Calculated properties

r2SCAN gives Ni2NaO4 (P2_1/m) a cell volume per atom of 10.9 Å³ per atom.
r2SCAN+rVV10 predicts that cinnabar-type HgSe has a cell volume per atom of 26.1 Å³ per atom. As measured, HgSe (F-43m) has a volume of 28.07 Å³/atom (diffraction).